DFT (PBE) run on MnFeAl2 (P4/mmm), -0.5% uniaxial strain along [100] finished: calculated E_gap = 0.00 eV
DFT (PBE) run on TiMoS3Se (P3m1) (remark: doubtful: it includes the strain energy of another functional's geometry) finished: enthalpy of formation = -0.92 eV per atom
rev-vdW-DF2 run on AlB2As3 (Cmcm) finished: calculated smallest valence-to-conduction band gap at the same k-point = 0.677 eV
DFT (PBEsol) run on AlGaScN3 (P3m1) finished: average volume per atom = 9.7 A^3/atom
DFT (PBE) run on t-tellurium, biaxial ε_∥ = -1.5%, (10-10) plane finished: average volume per atom = 34.6 A^3/atom; vs lab value: unstrained Te (P3121): volume = 33.94 Å³/atom (diffraction)
GLLB-SC run on ZnCd2SSe2 (Cm) finished: calculated smallest valence-to-conduction band gap at the same k-point = 1.717 eV
PBE+D3(BJ) run on Zr2S3Se (P3m1) finished: enthalpy of formation = -1.60 eV per atom
r2SCAN meta-GGA run on PbGe3 (P63mc), constrained to the SnGe3 lattice finished: calculated E_gap = 0.00 eV
r2SCAN meta-GGA run on SnSi4C (P3m1), biaxial ε_∥ = -1.6%, (0001) plane finished: perpendicular strain ε_⊥ along the (0001) normal = 0.760 %
PBE+D3(BJ) run on AlB3N3As (Pmm2) finished: a = 2.593 Å, unit-cell parameter b = 6.831 Å, lattice parameter c = 7.916 Å, D_calc = 2.088 g/cm^3, mean NN distance = 1.512 Å
GW (G0W0@PBE) run on wurtzite gallium phosphide (P63mc), -2.4% strain along [0001], no Poisson relaxation finished: calculated E_gap = 1.85 eV; vs lab value: GaP (P63mc): band gap = 2.19 eV (nanostructure, film, 10 K, photoluminescence excitation)
DFT (PBE) run on V2S2SeTe, freestanding sheet (remark: doubtful) finished: electron work function = 4.87 eV
DFT (PBEsol) run on Sc2NbVGa4Sb4 (C222) finished: average volume per atom = 18.9 A^3/atom
DFT (PBEsol) run on GeZr2SnO8 (Amm2) finished: average volume per atom = 11.0 A^3/atom
PW91 run on face-centered cubic platinum (remark: doubtful) finished: electronic density of states near the Fermi level (within about 0.4 eV) = 1.547 states/eV per atom
PET-OMAD-S (machine-learned potential) run on tin dioxide (C2221) finished: average volume per atom = 22.3 A^3/atom; vs lab value: SnO2 (P42/mnm): volume = 11.92 Å³/atom (diffraction)